According to HSE06, a Fe_Al^× center in rhombohedral FeAlF6 in #148 (periodic cell with 32 atoms) has a calculated widest band gap in the vicinity of the Fermi level of 4.296 eV, a calculated electronic gap between occupied and empty levels of 4.296 eV, a total spin magnetic moment of the cell of 25 μB and a maximum spin magnetic moment on a single atom of 4.306 μB.

According to HLE16, tetragonal Cs4Cl3Br in #139 has a calculated widest band gap in the vicinity of the Fermi level of 6.865 eV and a calculated electronic gap between occupied and empty levels of 6.865 eV.

According to HSE06, tetragonal Cs2PdHgBr6 in #139 has a calculated widest band gap in the vicinity of the Fermi level of 2.579 eV and a calculated electronic gap between occupied and empty levels of 2.579 eV.

According to HSE06, monoclinic Zn5SeTe4 in #8 has a calculated widest band gap in the vicinity of the Fermi level of 2.189 eV and a calculated electronic gap between occupied and empty levels of 2.189 eV.

According to HSE06, Cd substituting for Na (site 1 of 2) in Na2LiIrCl6 in R3 (1 in 8) has a calculated widest band gap in the vicinity of the Fermi level of 2.002 eV, a calculated electronic gap between occupied and empty levels of 1.103 eV, a total spin magnetic moment of the cell of 1 μB and a maximum spin magnetic moment on a single atom of 0.434 μB.

According to HSE06, a Va_Pb^× center (site 1 of 3) in orthorhombic Pb4S3Te in #38 (periodic cell with 32 atoms) has a calculated widest band gap in the vicinity of the Fermi level of 1.026 eV and a calculated electronic gap between occupied and empty levels of 0.000 eV.

At the HISS level, tetragonal MgCd6ZnSe8 in #119 (remark: doubtful) shows a calculated widest band gap in the vicinity of the Fermi level of 2.197 eV and a calculated electronic gap between occupied and empty levels of 2.197 eV.

According to HSE06, a Va_S^× center (site 1 of 2) in hexagonal RbKSc2S4 in #187 (periodic cell with 32 atoms) has a calculated widest band gap in the vicinity of the Fermi level of 2.273 eV, a total spin magnetic moment of the cell of 0.000 μB and a maximum spin magnetic moment on a single atom of 0.000 μB.

According to CAM-B3LYP, orthorhombic strontium thioaluminate (SrAl2S4) in #66 has a calculated widest band gap in the vicinity of the Fermi level of 7.932 eV and a calculated electronic gap between occupied and empty levels of 7.932 eV.

At the r²SCANh level, triclinic CaZrGeO5 in #2 shows a calculated widest band gap in the vicinity of the Fermi level of 5.492 eV and a calculated electronic gap between occupied and empty levels of 5.492 eV.

Experiment gives undoped GaSe (R3m) a band gap of 2.1 eV (Photoluminescence). At the RS-DDH level, a Zn_Se center (site 2 of 2) in 3R-gallium(II) selenide (1 out of 14) (remark: doubtful) shows a calculated widest band gap in the vicinity of the Fermi level of 0.802 eV.

At the HISS level, a Pb_Sn center (site 2 of 2) in cubic SnF3 in #225 (1 out of 8) shows a calculated widest band gap in the vicinity of the Fermi level of 5.026 eV and a calculated electronic gap between occupied and empty levels of 5.026 eV.

According to HSE06, monoclinic Ca6Si2O in #14 has a calculated widest band gap in the vicinity of the Fermi level of 0.774 eV and a calculated electronic gap between occupied and empty levels of 0.774 eV.

At the PBEsol level, a Si_P center (site 4 of 4) in orthorhombic Ga6AlP7 in #44 (1 out of 14) shows a calculated widest band gap in the vicinity of the Fermi level of 0.984 eV and a calculated electronic gap between occupied and empty levels of 0.000 eV.

At the LDA level, orthorhombic silver(I) tricyanomethanide (AgC4N3) in #46 shows a calculated widest band gap in the vicinity of the Fermi level of 3.259 eV and a calculated electronic gap between occupied and empty levels of 3.259 eV.

Experimentally, undoped CdSnO3 (Pnma) has an optical gap of 3.0 eV (at an unstated temperature). According to vdW-DF-cx, vanadium at the Sn position in orthorhombic cadmium metastannate (CdSnO3) in #62 (1 out of 8) has a calculated widest band gap in the vicinity of the Fermi level of 1.164 eV and a calculated electronic gap between occupied and empty levels of 0.000 eV.

According to r2SCAN, Na substituting for Mg in Mg6TiO8 in Fm-3m (1 in 24) has a calculated widest band gap in the vicinity of the Fermi level of 4.034 eV and a calculated electronic gap between occupied and empty levels of 0.000 eV.

At the GW (G0W0@r²SCAN) level, a Va_Se^× center (site 2 of 2) in trigonal In3TeSeS in #156 (periodic cell with 36 atoms) shows a calculated widest band gap in the vicinity of the Fermi level of 0.977 eV and a calculated electronic gap between occupied and empty levels of 0.977 eV.

At the HSE12s level, Al substituting for Si (site 4 of 4) in HfSi2C3 in P3m1 (25% Al) (remark: doubtful) shows a calculated widest band gap in the vicinity of the Fermi level of 0.733 eV, a total spin magnetic moment of the cell of 0.120 μB and a maximum spin magnetic moment on a single atom of 0.064 μB.

In experiments on SnSSe (alloy, P-3m1), the band gap is 1.59 eV (nanostructure, diffuse reflectance). At the r²SCAN+D3(BJ) level, a Va_S^× center in 1T-SnSSe (periodic cell with 27 atoms) shows a calculated widest band gap in the vicinity of the Fermi level of 0.495 eV and a calculated electronic gap between occupied and empty levels of 0.495 eV.

At the HSE06 level, a Va_Cl^× center in monoclinic SrInClBr2 in #11 (periodic cell with 30 atoms) (remark: doubtful: a label or description may not fit the structure that was computed) shows a calculated widest band gap in the vicinity of the Fermi level of 1.952 eV, a calculated electronic gap between occupied and empty levels of 0.950 eV and a maximum spin magnetic moment on a single atom of 0.163 μB.

According to HSE06, Ge substituting for As in BaTa2As2O11 in R-3m (12.5% Ge) has a calculated widest band gap in the vicinity of the Fermi level of 3.772 eV, a calculated electronic gap between occupied and empty levels of 0.000 eV and a total spin magnetic moment of the cell of 1 μB.

According to HSE06, Pb substituting for Cu in Cu2CoSnSe4 in I-42m (1 in 8) has a calculated widest band gap in the vicinity of the Fermi level of 0.255 eV and a calculated electronic gap between occupied and empty levels of 0.000 eV.

As measured, undoped Bi4Ge3O12 (eulytite, I-43d) has a band gap of 4.1 eV (298 K, approximate). At the HSE06 level, Ru substituting for Bi in Bi4Ge3O12 in I-43d (1 in 8) shows a calculated widest band gap in the vicinity of the Fermi level of 2.561 eV, a calculated electronic gap between occupied and empty levels of 2.561 eV, a total spin magnetic moment of the cell of 1 μB and a maximum spin magnetic moment on a single atom of 0.867 μB.

According to HSE06, orthorhombic SrH2O2 in #62 has a calculated widest band gap in the vicinity of the Fermi level of 5.923 eV and a calculated electronic gap between occupied and empty levels of 5.923 eV.

When NiTiO3 (R-3) is measured, the ordered moment is 2.25 μB (for Ni). At the DD-r²SCANH level, ilmenite-type nickel titanium oxide (remark: not the ground state) shows a calculated widest band gap in the vicinity of the Fermi level of 3.523 eV, a calculated electronic gap between occupied and empty levels of 3.523 eV and a maximum spin magnetic moment on a single atom of 1.689 μB.

In experiments on GaP (P63mc), the band gap is 2.19 eV (nanostructure, film, 10 K, photoluminescence excitation). At the r2SCAN level, a Ti_Ga center in wurtzite gallium(III) phosphide in #186 (1 out of 18) shows a calculated widest band gap in the vicinity of the Fermi level of 0.809 eV.

At the mBEEF level, SrAgBiSe3 in P21/m shows a calculated widest band gap in the vicinity of the Fermi level of 1.194 eV and a calculated electronic gap between occupied and empty levels of 1.194 eV.

At the DD-RSH-CAM level, a neutral Al-on-As antisite (site 1 of 4) in InAl5P2As4 in P1 (24-atom cell) (remark: doubtful: the moment doesn't fit the electron count, so bands are partly filled on this k-mesh) shows a calculated widest band gap in the vicinity of the Fermi level of 0.577 eV, a calculated electronic gap between occupied and empty levels of 0.000 eV, a total spin magnetic moment of the cell of 1 μB and a maximum spin magnetic moment on a single atom of 0.111 μB.

At the vdW-DF-cx level, a Cl_Te center (site 6 of 7) in rhombohedral Mg2Cd5Te7 in #160 (1 out of 21) shows a calculated widest band gap in the vicinity of the Fermi level of 0.680 eV and a calculated electronic gap between occupied and empty levels of 0.000 eV.

According to HISS, Fe substituting for Zn in Cu2ZnSnS4 in I-4 (1 in 4) has a calculated widest band gap in the vicinity of the Fermi level of 2.075 eV, a calculated electronic gap between occupied and empty levels of 2.075 eV, a total spin magnetic moment of the cell of 4 μB and a maximum spin magnetic moment on a single atom of 3.579 μB.

According to HSE06, Ti substituting for Sn in Sn6SiO8 in I-4m2 (1 in 12) (remark: doubtful: the moment doesn't fit the electron count, so bands are partly filled on this k-mesh) has a calculated widest band gap in the vicinity of the Fermi level of 1.449 eV, a calculated electronic gap between occupied and empty levels of 0.000 eV, a total spin magnetic moment of the cell of 1 μB and a maximum spin magnetic moment on a single atom of 0.767 μB.